* Ti3Ru5 (space group Im-3m): r²SCAN (remark: doubtful: it includes the strain energy of another functional's geometry) enthalpy of formation -0.47 eV per atom
* LiZnNiF6 (space group P-31c): PBE+U highest spin magnetic moment among all atomic sites 2.320 μB
* CsCa4AsO3 (space group P-6m2): r²SCAN CBM effective mass 0.42 mₑ
* B2AsSb (space group P-4m2), +1% (001) biaxial strain: MACE-MPA-0+D3(BJ) (machine-learned potential) V/N 15.8 Å³ per atom
* Fe3TeO6 (space group R3): GGA-PBEsol enthalpy of formation -1.08 eV per atom
* Li2NiAs2 (space group Cmcm): GGA-PBE DOS within ~0.2 eV of EF 0.213 states/eV per atom
* ordered Cd0.25Zn0.75S0.5Se0.5 (space group R3m), -1.2% (11-20) biaxial strain: r²SCAN V/N 22.2 Å³ per atom
* tavorite LiHFePO5, without spin polarization: GGA-PBEsol (remark: doubtful: it includes the strain energy of another functional's geometry) total energy with respect to the ferromagnetically initialised solution 741.1 meV per Fe atom
* Pb3ZrTi2O9 (space group Cmmm), pressure: 5 GPa: GGA-PBEsol V/N 12.5 Å³ per atom
* CaF2-type NiSi2, uniaxial [001] strain of -1.5%: GGA-PBEsol V/N 13.0 Å³ per atom; vs expt.: unstrained NiSi2 (Fm-3m): volume 13.17 Å³/atom (diffraction)
* Sr2TiRuO6 (space group I4/m): AM05 DOS within ~0.2 eV of EF 0.348 states/eV per atom, spin polarization around the Fermi energy -26.89 %, highest spin magnetic moment among all atomic sites 1.256 μB
* Heusler LuCu2In (space group Fm-3m): GGA-PBEsol enthalpy of formation -0.34 eV per atom
* ordered CdS0.5Se0.5 (space group Pmc21): Stillinger-Weber (force field) V/N 26.2 Å³ per atom
* Na2HgGeO4 (space group Pmm2), pressure: 1.5 GPa: SevenNet-0+D3(BJ) (machine-learned potential) V/N 11.9 Å³ per atom
* Li3Pb (space group Fm-3m), lattice fixed to that of Li3Ge: GGA-PBE DOS within ~0.2 eV of EF 0.268 states/eV per atom, Fermi-surface average of vF 9.365 10⁵ m/s
* Pb2ZrTiO6 (space group P4/mmm): GGA-PBE (remark: doubtful) CBM effective mass 0.79 mₑ